Simulation summary

La2Fe2O3S2 (I4/mmm), spins alternating (101) planes
functional: DFT (PBEsol)
net magnetic moment μ: 0.00 μB/atom

Co2Ag2Ir3 intermetallic (Cm), (001) in-plane biaxial strain of +1.6%
functional: HISS
net magnetic moment μ: 0.89 μB/atom

BaEu2Cu6Al3 intermetallic (C2/m), (010) in-plane biaxial strain of +3.6%
functional: HSE06 hybrid DFT
net magnetic moment μ: 1.27 μB/atom

Mg2NiCd intermetallic (Fm-3m), using the Mg2NiCu cell parameters
functional: SCAN
net magnetic moment μ: 0.00 μB/atom

GdPdGa (P-62m)
functional: LDA+U
net magnetic moment μ: 2.42 μB/atom

MnNi6Zn (P4/mmm)
functional: r2SCAN meta-GGA
net magnetic moment μ: 0.81 μB/atom

V3TaS2Se4Te2 (P3m1), on the lattice of W3TaS2Se4Te2
functional: rev-vdW-DF2
net magnetic moment μ: 0.20 μB/atom

iron palladium platinum boride Fe4PdPtB4 (P4/m), magnetic ordering: ferromagnetic
functional: PBEsol+SOC
net magnetic moment μ: 0.74 μB/atom

MnCoPd2Ni8 intermetallic (P-1), (001) in-plane biaxial strain of +2.4%
functional: HSE12s
net magnetic moment μ: 1.25 μB/atom

Co3Al4 (I4/mmm)
functional: r2SCAN meta-GGA
net magnetic moment μ: 0.52 μB/atom

FrKMnF5 (Pmmm)
functional: r2SCAN meta-GGA
net magnetic moment μ: 0.00 μB/atom

CrRhPtPd intermetallic (P4mm)
functional: r²SCAN+rVV10
net magnetic moment μ: 0.00 μB/atom

MgCoIrSn intermetallic (F-43m), +3% (110) biaxial strain, out-of-plane dimension fixed
functional: vdW-DF-cx
net magnetic moment μ: 0.09 μB/atom

diiron silicide (P4/mmm), magnetic ordering: ferromagnetic
functional: r²SCAN-L
net magnetic moment μ: 0.79 μB/atom

Co3Ni (R-3m), +1.5% biaxial strain in the (0001) plane
functional: AM05
net magnetic moment μ: 1.38 μB/atom

Fe9Co2Ni intermetallic (P4/mmm)
functional: HSEsol
net magnetic moment μ: 2.48 μB/atom

tantalum vanadium cobalt antimonide Ta5VCoSb (Pmm2)
functional: PBEsol+SOC
net magnetic moment μ: 0.20 μB/atom

C14H14NiO16 (P-1)
functional: OFR2
net magnetic moment μ: 0.04 μB/atom

iron aluminum boride Fe2AlB2 (Cmmm), magnetic ordering: UUD
functional: MS-B86bl
net magnetic moment μ: 0.14 μB/atom
lab value: Fe2AlB2 (Cmmm): net moment = 0.48 μB/atom (at 2 K, by magnetometry, on a single crystal)

HCoOCl (P63mc), ↑↓↑↓ spin order
functional: DFT-LDA
net magnetic moment μ: 0.00 μB/atom

lithium cobalt carbide Li3CoC4 (Immm)
functional: HSEsol
net magnetic moment μ: 0.04 μB/atom

magnesium vanadium sulfide MgV2S4 (Fd-3m), FM configuration
functional: DFT (PBEsol)
net magnetic moment μ: 0.57 μB/atom

CrPt12Zn3 intermetallic (P4/mmm)
functional: r2SCAN meta-GGA
net magnetic moment μ: 0.17 μB/atom

titanium cobalt germanide TiCoGe (P-62m), +0.8% [0001] uniaxial strain
functional: DFT (PBEsol)
net magnetic moment μ: 0.02 μB/atom